Calculated properties

| Crystal | Symmetry | System | experiment | Functional | Remark | Computed E_g [eV] |
|---|---|---|---|---|---|---|
| ottemannite (Sn2S3) | Pnma | +1.5% uniaxial strain along [010] | unstrained Sn2S3 (Pnma): band gap = 1.09 eV | r2SCAN | - | 0.93 |
| ordered Ta₀.₅Nb₀.₅Co₃ | Fm3̄m, no. 225 | +2% (110) biaxial strain | - | HSE06 | - | 0.00 |
| SnPdSe₄ | C2/m, no. 12 | - | - | PBEsol0 | - | 0.86 |
| WMo2STe3Se2 | Cm | - | - | DD-r2SCANH | - | 1.36 |
| chalcopyrite BeGeN₂ | - | - | BeGeN2 (Pmc21): band gap = 4.9 eV (powder, diffuse reflectance) | HSE06 | - | 4.47 |
| Be6S5O | P31m | +0.8% biaxial strain in the (0001) plane | - | HSE06 | - | 4.52 |
| BiSeBr | P6₃mc, no. 186 | - | BiSeBr (Pnma): optical gap = 1.5 eV (light polarised E parallel to c) | r2SCAN+D3(BJ)+SOC | - | 0.76 |
| ErAgTe₂ | R3̄m, no. 166 | - | - | PBEsol+SOC | - | 0.00 |
| Ti2Pt2GeSi | R3m | -1% biaxial strain in the (0001) plane | - | HSE06 | - | 1.64 |
| InScS₂ | P6₃/mmc, no. 194 | - | - | HSE06 | - | 0.94 |
| LuAuO2 | P63/mmc | - | - | HSE06 | - | 3.58 |
| Ir₂LaB₂N | I4/mmm, no. 139 | uniaxial strain ε = +0.8% along [001] | - | LDA | - | 0.00 |
| ScLuTe₂BrCl | Pmm2, no. 25 | +3% (001) biaxial strain | - | HSE06+D3 | - | 1.61 |
| MgZnTe2 | P-4m2 | -2.25% biaxial strain in the (001) plane | - | PBEsol | - | 1.64 |
| Na₃HF₂ | Immm, no. 71 | uniaxial strain ε = -1.6% along [001] | - | N12-SX | - | 6.12 |
| Ba2Cu3AgO4 | C2/m | at 3 GPa | - | HSE06 | - | 2.92 |
| ZnCdCs₂P₂ | P6̄m2, no. 187 | - | - | LDA | doubtful: the gap is so narrow that the bands may be crossed or inverted | 0.09 |
| TiPbO₃ | Pm3̄m, no. 221 | at the lattice parameters of PbWO₃ | - | HSE12 | - | 3.16 |
| AgAu₄ | I4/mmm, no. 139 | - | - | LDA | - | 0.00 |
| ordered TiGe₀.₅Si₁.₅ | P4/nmm, no. 129 | - | - | HSE06 | - | 0.00 |
| ScYSi | I4/mmm, no. 139 | - | - | HSE06 | - | 0.00 |
| HgSnSe₂ | P6₃mc, no. 186 | - | - | r2SCAN+rVV10 | - | 0.28 |
| WNb₂HfO₁₀ | P4mm, no. 99 | - | - | HSE06 | - | 2.94 |
| Pb3ZnSTe2Se | Pm | - | - | LDA (VWN) | - | 0.62 |